Simulation summary

In3AlAs2Sb2 [Fmm2, no. 42] was studied in r2SCAN0, where its calculated Eg^dir equals 1.232 eV. Ca2LaTaO6 [R-3, no. 148] was studied in PBE0, where its calculated band gap equals 6.07 eV. Ni2AuSn2 [P3m1, no. 156] (at a pressure of 12 GPa) was studied in DFT (r2SCAN) (remark: without LO-TO splitting), where its maximum zone-center phonon frequency (no LO-TO splitting) equals 275 1/cm. Within DFT (LDA), RbCsO [F-43m, no. 216] is found to have a lowest ω_opt(Γ) (< 0 if imaginary) of 109.6 1/cm. Within hybrid DFT (HSE06), BaPdSn2 [R-3m, no. 166] is found to have a mean atomic volume of 28.7 Å3/atom. Within PET-OMat-S (machine-learned potential), Cs2PuCl6 [P-3m1, no. 164] (+2.4% biaxial strain in (11-20), no Poisson relaxation) is found to have a total energy per atom referenced to zero strain of 2.285 meV atom⁻¹ and an average in-plane stress (σxx + σyy)/2 (tensile > 0) of 0.397 GPa. PdCuAl2 [P4/mmm, no. 123] was studied in DFT (r2SCAN), where its density of states within about 0.2 eV of the Fermi energy equals 0.200 states/eV per atom and its avg. Fermi velocity vF equals 11.42 10⁵ m/s. SrCdWMoO8 [I-4, no. 82] was studied in hybrid DFT (HSE06), where its mean atomic volume equals 13.7 Å3/atom. Within rSCAN, TiRuPtAl [I-4m2] is found to have a density of states within about 0.4 eV of the Fermi energy of 0.304 states/eV per atom. Within hybrid DFT (HSE06), Zn2Sb [P63/mmc] (on the lattice of Au2Sb) is found to have a calculated band gap of 0.00 eV. Within DFT-PBEsol, CV2 [P-3m1] (-1.2% uniaxial strain along [11-20]) is found to have a mean atomic volume of 10.5 Å3/atom. In experiments on unstrained CV2 (Pbcn), the volume is 10.99 Å³/atom (diffraction). HgPbSSe [P63mc, no. 186] was studied in PET-OMat-S (machine-learned potential), where its mean atomic volume equals 33.2 Å3/atom. Within BEEF-vdW, Sn3PbSi2 [Imm2, no. 44] (+3.6% biaxial strain in (100), no Poisson relaxation) is found to have a calculated band gap of 0.00 eV. Within GFN1-xTB (tight binding), B4P3Sb [Amm2] (+1.5% uniaxial strain along [001]) is found to have a mean atomic volume of 13.2 Å3/atom. L12 TiPd3 [Pm-3m, no. 221] (uniaxially strained by +1.5% along [111]) was studied in DFT (r2SCAN) (remark: without LO-TO splitting), where its maximum zone-center phonon frequency (no LO-TO splitting) equals 219 1/cm. Y2Ag3 [I4/mmm, no. 139] was studied in rev-vdW-DF2, where its mean atomic volume equals 22.0 Å3/atom.